LDA predicts that AuCu3-type In₃Sc (Pm3̄m, cubic) (remark: doubtful) has a mean Fermi velocity ⟨v_F⟩ of 5.813 10⁵ m/s.

MACE-MPA-0 (machine-learned potential) gives rocksalt SeY (-2.4% biaxial strain in the (001) plane) a mean atomic volume of 23.1 A^3/atom. When unstrained SeY (Fm-3m) is measured, the volume is 23.76 Å³/atom (diffraction).

WC predicts that CoMnNiPd (Pmm2, orthorhombic) has an electronic density of states near the Fermi level (within about 0.2 eV) of 0.863 states/eV per atom, a mean Fermi velocity ⟨v_F⟩ of 2.627 10⁵ m/s, a spin polarisation near the Fermi level of -35.27 % and a maximum local spin moment of 3.239 μ_B.

r2SCAN predicts that O₉Pb₃Sn₂Zr (Cmmm, orthorhombic) (on the lattice of Pb3ZrTi2O9) has a harmonic average of the effective mass of holes over crystal directions of 0.561 m₀.

PBE gives HfO₆RuSr₂ (C2/m, monoclinic) (+0.5% biaxial strain in the (100) plane) an electronic density of states near the Fermi level (within about 0.2 eV) of 0.265 states/eV per atom, a spin polarisation near the Fermi level of -98.63 % and a maximum local spin moment of 1.453 μ_B.

PBEsol predicts that MnCoNi6 (P4/mmm) (+0.8% biaxial strain in the (001) plane) has a mean atomic volume of 10.7 A^3/atom.

WC gives InP (I4/mcm, tetragonal) an electronic density of states near the Fermi level (within about 0.2 eV) of 0.543 states/eV per atom.

HSE06 predicts that CrAlO2Cl2 (Pmm2) (+3% uniaxial strain along [010], other dimensions held) has a calculated E_gap of 3.70 eV.

PBEsol predicts that AgRbS (P4/nmm, tetragonal) (on the lattice of RbNaS) (remark: doubtful) has a harmonic average of the effective mass of holes over crystal directions of 0.523 m₀.

rSCAN predicts that NbSSe (R3m, rhombohedral) has an electronic density of states near the Fermi level (within about 0.2 eV) of 0.836 states/eV per atom and a mean Fermi velocity ⟨v_F⟩ of 2.470 10⁵ m/s.

PBE gives ordered Ba₀.₅Sr₀.₅Zr₀.₅Ti₀.₅O₃ (Pmm2, orthorhombic) (-0.75% uniaxial strain along [001]) a cell parameter a of 5.764 Å, a lattice parameter b of 5.771 Å, a unit-cell edge length c of 4.178 Å, a theoretical density of 5.497 g/cm3, a mean nearest-neighbor separation of 2.129 Å and a minimum distance from Ba to its nearest neighbors of 2.861 Å.

Stillinger-Weber (force field) gives ordered ZnS₀.₅Se₀.₅ (P3m1, trigonal) (-1.5% biaxial strain in the (0001) plane) a mean atomic volume of 21.0 A^3/atom.